AlYIn2O6 (space group #156), at 9 GPa | DFT (r2SCAN) | CBM effective mass: 0.31 m_0
rutile GeO2 (space group P42/mnm) | DFT-PBE | calculated bandgap energy: 1.65 eV; vs experiment: band gap = 4.68 eV (rutile)
TlGeN2 (space group P63/mmc), at 1.5 GPa | PET-MAD-S 1.6 (machine-learned potential) | atomic volume: 15.9 Å³ per atom
Sn2Ge2SSe3 (space group #6), -3% biaxial strain in the (001) plane | rev-vdW-DF2 | atomic volume: 23.8 Å³ per atom
Ga3Al2PAs4 (space group #160) | DFT-PBE | atomic volume: 23.1 Å³ per atom
ordered Ge0.5Si0.5C (space group #156), +2% biaxial strain in the (0001) plane | DFT-PBEsol | atomic volume: 11.5 Å³ per atom
Co4B3 (space group #15), +1.5% uniaxial strain along [010] | PET-OMat-S (machine-learned potential) | atomic volume: 8.3 Å³ per atom
In2GaAlO6 (space group #8), -1.2% biaxial strain in the (100) plane | mBJ | calculated bandgap energy: 3.76 eV
wurtzite ZnTe, -3% uniaxial strain along [0001], other dimensions held | DFT (r2SCAN) | elastic strain energy: 9.123 meV per atom | uniaxial normal stress (compression negative): -3.320 GPa
KSrFe4As4 (space group #12), +0.5% uniaxial strain along [001] | SevenNet-0 (machine-learned potential) | elastic strain energy: 0.114 meV per atom | uniaxial normal stress (compression negative): 0.391 GPa
ScLuAl2O6 (space group #121) | DFT (LDA) | CBM effective mass: 1.12 m_0
ordered W0.75Mo0.25S2 (space group #25) | optB88-vdW | calculated minimum direct energy gap: 1.449 eV; vs experiment: W0.75Mo0.25S2 (alloy, P63/mmc): optical gap = 1.9 eV (1 layer, reflectance contrast at room temperature)